DFT results

Cu2HgSnSeS3 (Cm) by DFT (r2SCAN) => average volume per atom 22.1 Å³/atom
La2CoCrO6 (R-3) by r2SCAN+U => average volume per atom 11.4 Å³/atom
hexagonal BaTiO3 (P63/mmc) by DFT (r2SCAN) => average volume per atom 13.2 Å³/atom [measured: volume 13.21 Å³/atom (296 K, diffraction)]
trigonal cesium iron molybdenum oxide CsFeMo2O8 (P-3, No. 147) by r2SCAN+U => average volume per atom 18.4 Å³/atom
Ba4CoRe2O12 (R-3m) by r2SCAN+U => average volume per atom 13.8 Å³/atom
tetragonal magnesium cadmium zinc oxide Mg6CdZnO8 (P4/mmm, No. 123) by DFT (r2SCAN) => average volume per atom 10.0 Å³/atom
ThFe4P12 (Im-3) by DFT (r2SCAN) => average volume per atom 13.9 Å³/atom [measured: volume 13.96 Å³/atom (diffraction)]
NiCoMnF6 (P42nm) by r2SCAN+U => average volume per atom 12.0 Å³/atom
triclinic manganese vanadium sulfide Mn2VS4 (P-1, No. 2) by DFT (r2SCAN) => average volume per atom 17.5 Å³/atom
tetragonal barium praseodymium palladium oxide BaPr2PdO5 (P4/mbm, No. 127) by DFT (r2SCAN) => average volume per atom 15.3 Å³/atom [measured: volume 15.03 Å³/atom (diffraction)]
Nb2AlC MAX phase by DFT (r2SCAN) => average volume per atom 14.6 Å³/atom
orthorhombic strontium terbium sulfide SrTb2S4 (Pnma, No. 62) by DFT (r2SCAN) => average volume per atom 24.8 Å³/atom
hexagonal Dy3CuSiS7 (P63, No. 173) by DFT (r2SCAN) => average volume per atom 20.0 Å³/atom
trigonal barium niobium oxide BaNb2O6 (P-31m, No. 162) by DFT (r2SCAN) => average volume per atom 15.6 Å³/atom [measured: BaNb2O6 (P21/c): volume 13.86 Å³/atom (diffraction)]
orthorhombic TeO3 (Pnma, No. 62) by DFT (r2SCAN) => average volume per atom 11.8 Å³/atom [measured: TeO3 (R-3c): volume 11.27 Å³/atom (diffraction)]
orthorhombic magnesium mercury telluride MgHg2Te3 (Cmc21, No. 36) by r2SCAN+rVV10 => average volume per atom 34.3 Å³/atom
CsNbB2O6 (Pmn21) by DFT (r2SCAN) => average volume per atom 14.8 Å³/atom [measured: volume 14.58 Å³/atom (diffraction)]
heazlewoodite (Ni3S2) by DFT (r2SCAN) => average volume per atom 13.1 Å³/atom [measured: volume 13.60 Å³/atom (diffraction)]
Na2[B(OH)4]Cl (P4/nmm) by DFT (r2SCAN) => average volume per atom 10.4 Å³/atom [measured: volume 10.64 Å³/atom (diffraction)]
monoclinic SrZrGe2O7 (C2, No. 5) by DFT (r2SCAN) => average volume per atom 13.9 Å³/atom
monoclinic SnC2O4 (C2/c, No. 15) by r2SCAN+rVV10 => average volume per atom 13.3 Å³/atom
trigonal bismuth titanium ruthenium oxide BiTiRuO6 (P312, No. 149) by DFT (r2SCAN) => average volume per atom 12.6 Å³/atom
InAsS3 (Cmc21) by r2SCAN+rVV10 => average volume per atom 21.8 Å³/atom
β-Ag2Te by DFT (r2SCAN) => average volume per atom 23.1 Å³/atom [measured: volume 22.58 Å³/atom (295 K, diffraction)]
orthorhombic potassium zirconium oxide K2ZrO3 (Pnma, No. 62) by DFT (r2SCAN) => average volume per atom 17.8 Å³/atom [measured: volume 18.20 Å³/atom (diffraction)]
triclinic strontium cobalt molybdenum oxide Sr2CoMoO6 (P-1, No. 2) by r2SCAN+U => average volume per atom 12.4 Å³/atom
monoclinic Cu2HgSiTe3S (Cm, No. 8) by r2SCAN+rVV10 => average volume per atom 25.2 Å³/atom
orthorhombic nickel platinum oxide NiPt3O6 (Cmmm, No. 65) by r2SCAN+U => average volume per atom 11.2 Å³/atom
monoclinic magnesium aluminum nitride Mg3Al2N4 (C2/c, No. 15) by DFT (r2SCAN) => average volume per atom 10.8 Å³/atom
orthorhombic indium gallium fluoride In3GaF6 (Fmmm, No. 69) by DFT (r2SCAN) => average volume per atom 17.8 Å³/atom
trigonal rubidium indium tungsten oxide RbInW2O8 (P-3m1, No. 164) by DFT (r2SCAN) => average volume per atom 18.9 Å³/atom [measured: volume 18.70 Å³/atom (diffraction)]
Ba4Ta2WO12 (R3m) by DFT (r2SCAN) => average volume per atom 14.3 Å³/atom